Simulation summary

Formula; System; Functional; Remark; ω_max(Γ) [cm^-1]; measured
cubic SrSi₂; -4.5% (111) biaxial strain, out-of-plane dimension fixed; r2SCAN meta-GGA; without LO-TO splitting; 485; -
rocksalt AgBr; -1% (111) biaxial strain; PET-MAD-S 1.6+D3(BJ) (machine-learned potential); without LO-TO splitting; 91; unstrained AgBr (Fm-3m): highest zone-centre phonon 79 cm⁻¹ (290 K, far-infrared reflection)